Simulation summary

bcc Cr by GGA-PBEsol => mean atomic volume 11.1 Å^3/atom [measured: volume = 11.99 Å³/atom (diffraction)]
YSc2GaN4 (space group Pmm2) by PET-OMat-S (machine-learned potential) => mean atomic volume 12.1 Å^3/atom